DFT-PBE run on tetragonal RuRhAl2 (No. 123), 1:1 superlattice finished: Drude plasma energy (mean over directions) = 5.704 eV, Drude plasma energy (in the basal plane) = 5.710 eV, Drude plasma energy (along c) = 5.691 eV, resistivity times mean free path, ρλ (mean over directions) = 10.77 10⁻¹⁶ Ω m², resistivity times mean free path, ρλ (in the basal plane) = 10.33 10⁻¹⁶ Ω m², resistivity times mean free path, ρλ (along c) = 11.76 10⁻¹⁶ Ω m²
DFT-PBEsol run on wurtzite ZnO, uniaxial [0001] strain of -2% finished: lowest optical phonon at the zone centre (negative if imaginary) = 93.22 cm⁻¹, mean lattice thermal conductivity at 300 K = 46.80 W/(m K), lattice thermal conductivity across the c axis at 300 K = 44.80 W/(m K), lattice thermal conductivity along the c axis at 300 K = 50.81 W/(m K), mean lattice thermal conductivity at 300 K with a single isotope of each element = 52.07 W/(m K) [experiment: unstrained ZnO (P63mc): thermal conductivity 60 W/(m K) (300 K), thermal conductivity 54 W/(m K) (single crystal, along c, 300 K); unstrained ZnO (wurtzite, P63mc): thermal conductivity 60 W/(m K) (in the basal plane)]
PET-OMat-S+D3(BJ) (machine-learned potential) run on zinc blende AlP (No. 216) finished: volume = 20.3 Å³ per atom
DFT-HSE06 run on cubic Cs2PbCl6 (No. 225) finished: calculated smallest direct gap = 2.544 eV
DFT-PBEsol run on 2H-SiGe, (0001)-plane biaxial strain: -2.4% finished: bulk modulus = 96 GPa
optB88-vdW run on La4P3Te (Pm-3m) finished: volume = 29.6 Å³ per atom
DFT-PBEsol run on Ba2N (R-3m), +3% biaxial strain in the (0001) plane (remark: doubtful) finished: energy relative to the unstrained cell = 10.88 meV/atom
PET-OMAD-S (machine-learned potential) run on trigonal Hf2VN3 (No. 164) finished: bulk modulus = 257 GPa